First-principles data

At the HSE06 level, defect chalcopyrite CdAl2Te4 (I-4) (under biaxial strain of +3% in the (001) plane, other dimensions fixed) shows a calculated smallest direct gap of 2.498 eV.
According to PET-OMat-S (machine-learned potential), a 2D slab of MnCoSeTe has a ΔEf of -0.21 eV per atom.
At the PBE+D3(BJ) level, ZrTiBr3Cl3 (P31m) shows a lattice parameter a of 6.512 angstrom, a lattice parameter c of 5.965 angstrom, a theoretical density of 3.678 g/cm3, a mean nearest-neighbour distance of 2.510 angstrom, a shortest Zr nearest-neighbour distance of 2.512 angstrom and a maximum first-shell Zr–neighbour separation r_max of 3.026 angstrom.
According to PBEsol, BaCaZr2O6 (P4/mmm) has a ΔEf of -3.30 eV per atom.
At the PET-MAD-S 1.6 (machine-learned potential) level, dilithium oxide (Li2O) (Fm-3m) shows a minimum optical phonon frequency ω_min at the Γ point (imaginary modes negative) of 464.6 cm⁻¹.
According to PET-MAD-S 1.6 (machine-learned potential), In2Ga3AlSb6 (P3m1) has a ΔEf of -0.21 eV per atom.
At the r2SCAN+D4 level, bismuth oxyselenide (Bi2O2Se) (I4/mmm) shows an atomic volume of 18.5 Å³/atom. In the lab, it shows a volume of 18.49 Å³/atom (diffraction).
At the optB88-vdW level, AlScHf2O7 (C2) (remark: doubtful: it includes the strain energy of another functional's geometry) shows a ΔEf of -3.64 eV per atom.
According to GLLB-SC, monoclinic sodium azide (6 GPa) has an orientationally averaged effective hole mass (harmonic average) of 2.683 m0.
At the PET-MAD-S 1.6 (machine-learned potential) level, KBr2Cl (P4/mmm) (remark: without LO-TO splitting) shows a highest Γ-point phonon frequency of 273 cm⁻¹.
According to PET-MAD-S 1.6 (machine-learned potential), 2H delafossite copper aluminum dioxide (-1.2% biaxial strain parallel to (0001)) has an atomic volume of 9.7 Å³/atom. When unstrained CuAlO2 (P63/mmc) is measured, the volume is 9.99 Å³/atom (diffraction).
At the r2SCAN+D3(BJ) level, wurtzite InAs (P63mc) shows an atomic volume of 28.1 Å³/atom. Experimentally, InAs (F-43m) has a volume of 27.79 Å³/atom (diffraction).
At the rev-vdW-DF2 level, tungsten(IV) sulfide (WS2) (P6_3/mmc) (with the lattice vectors of WSe2) shows a C33 of 9.56 GPa, a C44 of 8.52 GPa and a νH of 0.141.
At the PBE+U level, LiFe11O17 (Cm) shows a lattice parameter a of 10.40 angstrom, a unit cell dimension b of 5.995 angstrom, a lattice parameter c of 12.62 angstrom and an angle β between the conventional lattice vectors a and c of 106.0 degrees.
At the PBEsol level, Lu2CoIn3 (P6_3/mmc) shows a lattice parameter a of 5.748 angstrom, a lattice parameter c of 8.648 angstrom, a theoretical density of 10.11 g/cm3, a mean nearest-neighbour distance of 2.852 angstrom, a shortest In nearest-neighbour distance of 2.714 angstrom and a maximum first-shell In–neighbour separation r_max of 3.331 angstrom.
At the PBEsol level, LuIn2Al (P4/mmm) (with the lattice vectors of LuIn2Ga) shows a calculated band gap of 0.00 eV.